The (001) surface of diamond-cubic Ge (Fd-3m) (10.0 Å film, hydrogen-capped) was studied in DFT-LDA, where its γ (relative to bulk and molecular H<sub>2</sub>) equals 0.266 J m-2.
The (001) facet of bcc In (7.4-Å-thick slab) was studied in LDA+SOC (remark: doubtful: the k-mesh, or the interpolation on it, may be too coarse), where its density of states within about 0.2 eV of the Fermi energy equals 0.345 states/eV per atom.
A sheet of NbMoS<sub>4</sub> (No. 8) (1-layer slab) was studied in optB88-vdW (remark: doubtful: it includes the strain energy of another functional's geometry), where its formation energy equals -1.04 eV atom⁻¹.
Within rVV10, a sheet of ZrSnS<sub>4</sub> (No. 10) (number of layers: 5) is found to have a cleavage energy of 0.38 J m-2.
TlIn<sub>3</sub>SbBi<sub>3</sub> (No. 38) was studied in r2SCAN meta-GGA, where its density of states within about 0.4 eV of the Fermi energy equals 0.341 states/eV per atom.
Within PW91, the Si<sub>Ga</sub> defect in 2H β-GaSe (on 1 of 16 sublattice sites) is found to have a calculated energy gap between occupied and unoccupied states of 0.000 eV.
Within r2SCAN meta-GGA, the neutral V<sub>Si</sub> defect (site 1 of 4) in W<sub>3</sub>MoSi<sub>8</sub> (No. 10) (24-atom supercell) is found to have a density of states within about 0.4 eV of the Fermi energy of 0.347 states/eV per atom.
laffittite (AgHgAsS<sub>3</sub>) was studied in r2SCAN meta-GGA, where its directionally averaged hole effective mass (harmonic mean) equals 1.002 m₀.
Within DFT (PBEsol), Li<sub>4</sub>Al<sub>3</sub>GaO<sub>8</sub> (No. 1) is found to have a directionally averaged hole effective mass (harmonic mean) of 3.482 m₀ and an energy of mixing ΔE<sub>mix</sub> (reference states: LiGaO<sub>2</sub> and LiAlO<sub>2</sub>, both in space group Pna21) of 1.869 meV per atom.
Sr2TiSnO6 (P4/mmm) was studied in r2SCAN meta-GGA, where its average volume per atom equals 12.7 Å³ per atom.
A (10-10) film of CdO (thickness ~12 Å, Ni replacing the outermost Cd atoms) was studied in r2SCAN meta-GGA, where its net spin moment equals 0.25 μ_B/atom.
TaNbW2Se6S2 (Pm) was studied in PET-OMat-S (machine-learned potential) (remark: doubtful: it includes the strain energy of another functional's geometry), where its energy of mixing ΔE<sub>mix</sub> (reference states: TaNbW<sub>2</sub>Se<sub>8</sub> and TaNbW<sub>2</sub>S<sub>8</sub>, both in space group Pmm2) equals -2.137 meV per atom.
MgZnO<sub>2</sub> (No. 12) was studied in DFT (PBEsol), where its formation energy equals -2.07 eV atom⁻¹.
Within DFT (PBEsol), the (111) surface of NiSi2 (Fm-3m) (15.7 Å film) (remark: doubtful: it includes the strain energy of another functional's geometry) is found to have a surface energy σ of 1.23 J m-2.
The (110) facet of IrCoCdSi (No. 99) (8.0-Å-thick slab) was studied in DFT-LDA, where its E<sub>vac</sub> − E<sub>F</sub> equals 5.04 eV.
Within DFT (PBE), the (101) facet of CuO (No. 131) (7.6-Å-thick slab) is found to have an E<sub>vac</sub> − E<sub>F</sub> of 4.94 eV. Experimentally, CuO (C2/c) has a work function of 5.34 eV (photoemission).
The neutral O<sub>i</sub> defect in RuRh (No. 166) (32-atom supercell) was studied in DFT (PBEsol), where its maximum displacement of a host atom from its unrelaxed position equals 0.175 Å.
Within DFT (PBEsol), Hf<sub>4</sub>AgZnAlGa<sub>5</sub> (No. 2) is found to have a density of states within about 0.4 eV of the Fermi energy of 0.505 states/eV per atom and an energy of mixing ΔE<sub>mix</sub> (reference states: Hf<sub>4</sub>AgZnAl<sub>6</sub> and Hf<sub>4</sub>AgZnGa<sub>6</sub>, both in space group C2/m) of -1.571 meV per atom.
Within HSE06@PBE, rhombohedral GeSe (R3m) is found to have a calculated lowest direct band-gap energy E<sub>dir</sub> of 0.583 eV. As measured, GeSe (Pnma) has a smallest direct gap of 1.15 eV (single crystal, room-temperature absorption).
Within DFT (PBE), the (001) facet of B20 NiSi (No. 198) (6.8-Å-thick slab) is found to have an E<sub>vac</sub> − E<sub>F</sub> of 4.61 eV. When NiSi (Pnma) is measured, the work function is 4.84 eV.
Within DFT (PBEsol), the (001) facet of MgHg<sub>2</sub> (No. 12) (6.8-Å-thick slab) is found to have an E<sub>vac</sub> − E<sub>F</sub> of 4.05 eV.
Within DFT (PBE), a sheet of HfTiGe<sub>2</sub>Te<sub>8</sub> is found to have a valence band maximum below the vacuum level of 4.64 eV.
A neutral Pt vacancy (next to 12 Pt) in OsPt4 (R-3m) (35-atom cell) was studied in PBE+rVV10L, where its density of states within about 0.4 eV of the Fermi energy equals 1.150 states/eV per atom.
Within DFT (PBEsol), the neutral N<sub>i</sub> defect in GaInN<sub>2</sub> (No. 156) (36-atom supercell) is found to have a maximum displacement of a host atom from its unrelaxed position of 0.556 Å.